First-principles data

SevenNet-0 (machine-learned potential) gives chalcopyrite ZnGeAs2 (space group I-42d) (-1% uniaxial strain along [100]) a mean atomic volume of 23.5 Å³/atom. Measurements on unstrained ZnGeAs2 (I-42d) find a volume of 22.40 Å³/atom (diffraction).

vdW-DF-cx gives AgAu4Ba2Sb3 (space group No. 115) a mean atomic volume of 25.3 Å³/atom.

HSE gives PdAu5 (space group Cmmm) a mean atomic volume of 17.1 Å³/atom.

HSEsol+SOC gives Mo2W (space group No. 69) a mean atomic volume of 15.3 Å³/atom.

HSE gives CaInMgZn2 (space group No. 119) a mean atomic volume of 22.8 Å³/atom.

LDA gives TiVAlN (space group P-6m2) a mean atomic volume of 11.9 Å³/atom.

optB88-vdW predicts that MgZr2Rh (space group P4mm) (at 1.5 GPa) has a mean atomic volume of 19.3 Å³/atom.

r2SCAN+D3(BJ) predicts that GePTe3 (space group R-3) (-3% biaxial strain in the (0001) plane) (remark: doubtful: it relaxed to a cell whose proportions differ from the given one's by over 8%) has a mean atomic volume of 31.5 Å³/atom.

HSE predicts that Ba2BiNbO6 (space group R-3) has a mean atomic volume of 15.6 Å³/atom.

r2SCAN+D3(BJ)-ATM+SOC predicts that BrHSnTe (space group No. 160) has a mean atomic volume of 23.4 Å³/atom.

optB88-vdW predicts that Rh2O3(II)-type Ga2O3 has a mean atomic volume of 9.7 Å³/atom. As measured, Ga2O3 (C2/m) has a volume of 10.44 Å³/atom (273 K, diffraction).

vdW-DF-C09 predicts that ordered InAs0.8Sb0.2 (space group No. 160) (at 2 gigapascals) has a mean atomic volume of 29.1 Å³/atom.

r²SCAN predicts that F6MgTi (space group No. 148) (remark: doubtful: two programs disagree under PBEsol) has a mean atomic volume of 13.2 Å³/atom.

HSE predicts that AgHfPd2 (space group No. 123) has a mean atomic volume of 16.9 Å³/atom.

r²SCAN gives ordered Ga0.2Al0.8N (space group No. 71) (-1.5% uniaxial deformation along [010]) a mean atomic volume of 8.4 Å³/atom.

LAK predicts that In2TaTi3 (space group No. 123) (at 5 gigapascals) has a mean atomic volume of 18.6 Å³/atom.

PET-OMat-S (machine-learned potential) gives Ni3Sn4 (space group C2/m) (at 10 GPa) a mean atomic volume of 16.7 Å³/atom. Measurements on Ni3Sn4 (C2/m) at ambient pressure find a volume of 17.86 Å³/atom (diffraction).

r2SCAN+D3(BJ) gives C2ZnN2S2 (space group P21/c) a mean atomic volume of 17.6 Å³/atom.

PET-OMat-S (machine-learned potential) predicts that Al3PtSi2Zr3 (space group No. 189) has a mean atomic volume of 17.2 Å³/atom.

HISS gives Cd4Mg2S3Se3 (space group No. 8) a mean atomic volume of 20.6 Å³/atom.

r²SCAN gives HfO6TaY (space group No. 102) a mean atomic volume of 12.9 Å³/atom.

HSE gives AuCu2La (space group No. 123) a mean atomic volume of 21.0 Å³/atom.

r²SCAN predicts that AsGaNa (space group No. 12) ((001) in-plane biaxial strain of -3%) has a mean atomic volume of 22.4 Å³/atom.

WC gives Ca2LiNTe (space group No. 123) a mean atomic volume of 20.0 Å³/atom.